1. TaSnS4 (Cmmm), at 3 GPa: PBE volume 22.0 Å3/atom
2. VTaO₅ (P2₁/m): r2SCANh theoretical smallest direct gap 2.872 eV
3. W₄Se₅Te₃ (P3m1): PBE0@PBE theoretical electronic band gap 1.61 eV
4. Zr₂CoNaF₁₁ (C2/m), uniaxial strain ε = -2% along [010]: PET-OMat-S (machine-learned potential) strain energy Es 2.320 meV/atom, tension-positive uniaxial stress -2.578 GPa
5. SnPb (R3̄m), +1.5% biaxial strain parallel to (101̄0): PBEsol volume 28.5 Å3/atom
6. wurtzite aluminum nitride (P6₃mc), uniaxial strain ε = -2.4% along [112̄0]: HSE06@PBE theoretical electronic band gap 5.72 eV; vs measured: unstrained AlN (wurtzite, P63mc): band gap 6.2 eV (300 K, direct)
7. zinc-blende mercury selenide: PBEsol G_Hill 14.42 GPa, polycrystalline Young's modulus (Hill) 39.56 GPa, elastic tensor component C11 61.19 GPa, elastic tensor component C12 46.27 GPa, elastic tensor component C44 22.38 GPa, ν_VRH 0.371; vs measured: shear modulus 14.8 GPa (isotropic average of measured elastic constants), C11 61 GPa (cubic), C12 44 GPa (cubic), C44 22.7 GPa (ultrasonic wave velocities), Poisson's ratio 0.361 (isotropic average of measured elastic constants)
8. Sn₄GeS₅Se₅ (P3m1), -4.5% biaxial strain parallel to (0001): PET-OMat-S+D3(BJ) (machine-learned potential) strain energy Es 43.22 meV/atom, average in-plane stress (tensile positive) -6.944 GPa